Computed values

Tm2FeC4 (Ibam, no. 72) / PBE / formation energy -0.32 eV/atom
Ga4TeSSe2, nanosheet / r2SCAN (remark: doubtful) / ionization potential (IP) 5.79 eV
Sn2Ge3Si3 (P3m1) / MACE-MPA-0 (machine-learned potential) / wavenumber of the lowest-lying optical phonon at the Brillouin zone centre (negative if imaginary) 45.43 1/cm
Hf3ScTi4Si8 (Pm, no. 6) / PBEsol / atomic volume 15.7 Å³ per atom
lacunar spinel Mo4AlS8 (F-43m, no. 216), +1.5% biaxial strain in the (001) plane / PBEsol / net spin moment 0.04 μB/atom
Mn3GeC (Pm-3m, no. 221) / LDA / net spin moment 0.65 μB/atom
Nd2O3 (neodymia) (P-3m1, no. 164) / LDA / largest atomic spin magnetic moment 2.966 μ_B; vs measured: ordered moment 1.87 μB (trigonal A-type, ceramic, for Nd, 0.28 K, neutron powder diffraction)
NbP4 (P4/mmm) / r2SCAN / atomic volume 16.6 Å³ per atom
TiSiO4 (titanium orthosilicate) (Cmmm, no. 65) / vdW-DF / electron effective mass 0.86 m0
RbNiFeAs2 (I-4m2, no. 119) / LAK / N(E) within ~0.2 eV of EF 0.421 states/eV per atom
YSc2In2N5 (R-3m) / r2SCAN / hole effective mass mh* harmonically averaged over directions 0.441 m0
CoPd2Ni (Cm, no. 8) / PBE / N(E) within ~0.2 eV of EF 1.145 states/eV per atom / mean magnitude of the group velocity on the Fermi surface 2.712 10⁵ m/s / spin polarization near the Fermi level -74.80 % / largest atomic spin magnetic moment 1.926 μ_B
TaV4Mo (F-43m, no. 216) / PET-OMAD-S (machine-learned potential) / wavenumber of the lowest-lying optical phonon at the Brillouin zone centre (negative if imaginary) 160.2 1/cm
Cd3Zn2S3Se2 (Cm), +2.25% uniaxial strain along [001], other dimensions held / PBEsol / hole effective mass mh* harmonically averaged over directions 0.242 m0 / E(ε) − E(0) 3.493 meV per atom / σ (uniaxial, tension positive) 2.352 GPa
Li2ZnO2 (P21/c, no. 14) / PW91 (remark: doubtful: it includes the strain energy of another functional's geometry) / formation energy -1.64 eV/atom
α-calcium pentafluoroaluminate / PBE / atomic volume 13.6 Å³ per atom; vs measured: volume 13.09 Å³/atom (diffraction)
CoPdNi2 (Pmm2, no. 25), -2.4% biaxial strain in the (010) plane / EAM (force field) / E(ε) − E(0) 15.04 meV per atom / ⟨σ∥⟩ (tension positive) -8.928 GPa
alpha-stannous oxide (P4/nmm, no. 129), -2.4% biaxial strain in the (001) plane / PBE+D3(BJ) / N(E) within ~0.2 eV of EF 0.068 states/eV per atom / ⟨σ∥⟩ (tension positive) -4.352 GPa
Li2N2S3O3 (C2, no. 5) / r2SCAN0+D4 / computed direct band gap 2.715 eV
Ge5Si3 (R3m), +0.75% uniaxial strain along [0001] / PBEsol / hole effective mass mh* harmonically averaged over directions 0.110 m0
Ga2AlAs3 (Cm, no. 8) / HSE06@PBE / computed direct band gap 1.522 eV
MoSeTe (P63mc), +1.5% biaxial strain in the (0001) plane / rev-vdW-DF2 / atomic volume 23.4 Å³ per atom
TiTa2WCo8 (P3m1, no. 156) / MACE-MPA-0 (machine-learned potential) / atomic volume 12.5 Å³ per atom
BiTaO2Se2 (P3m1) / LDA (remark: doubtful: it includes the strain energy of another functional's geometry) / formation energy -0.94 eV/atom
Cd2CuO3 (Immm), -0.5% biaxial strain in the (100) plane / PET-OMAD-S (machine-learned potential) / E(ε) − E(0) 0.618 meV per atom / ⟨σ∥⟩ (tension positive) -1.703 GPa
Hf3Ti2Te10 (P-3m1) / PBE+D3(BJ) / density 7.833 g/cm³ / mean nearest-neighbour (NN) spacing 2.821 Å / a-axis lattice constant 3.802 Å / lattice constant c 32.29 Å / mean distance d_avg of the 6 nearest atoms from the Ti site 2.765 Å
PbSi4C3Ge2 (R3m, no. 160) / r2SCAN+rVV10 / atomic volume 15.1 Å³ per atom
Ru (ruthenium metal), +1% biaxial strain in the (0001) plane / PET-OMat-S (machine-learned potential) / E(ε) − E(0) 5.289 meV per atom / ⟨σ∥⟩ (tension positive) 5.916 GPa
Nb5CN4 (R-3m, no. 166) / r2SCAN / a-axis lattice constant 3.137 Å / lattice constant c 38.27 Å / density 8.136 g/cm³ / mean nearest-neighbour (NN) spacing 2.196 Å / minimum first-shell distance around N 2.194 Å / maximum first-shell N–neighbour separation r_max 2.283 Å
GeSi2O6 (C2, no. 5), +1.6% biaxial strain in the (100) plane / PBEsol / a-axis lattice constant 8.599 Å / unit-cell parameter b 5.010 Å / lattice constant c 5.599 Å / density 3.095 g/cm³ / mean nearest-neighbour (NN) spacing 1.640 Å / minimum first-shell distance around Ge 1.740 Å
MoSiC2 (P-4m2, no. 115) / LAK / N(E) within ~0.2 eV of EF 0.673 states/eV per atom / mean magnitude of the group velocity on the Fermi surface 3.785 10⁵ m/s
BaAg2TiSe4 (I222, no. 23), -2% biaxial strain in the (001) plane / PBEsol / a-axis lattice constant 6.482 Å / unit-cell parameter b 7.338 Å / lattice constant c 8.583 Å / density 5.831 g/cm³ / mean nearest-neighbour (NN) spacing 2.541 Å / minimum first-shell distance around Se 2.394 Å